Simulation summary

Q: What does r2SCAN give for lanthanum nickel nitride (La48Ni15N) in Cm?
A: The volume is 30.4 A^3/atom.

Task: estimate the r²SCAN+rVV10 result for Nb2NSe2 in R-3m.
Answer: volume 16.9 A^3/atom

Q: What does r²SCAN+rVV10 give for Bi2Sn4SiO13 in C2/c?
A: The volume is 13.1 A^3/atom.

Q: What does r2SCAN give for PbSb2O6 in P-31m?
A: The volume is 14.8 A^3/atom.
Experiment gives it a volume of 14.54 Å³/atom (diffraction).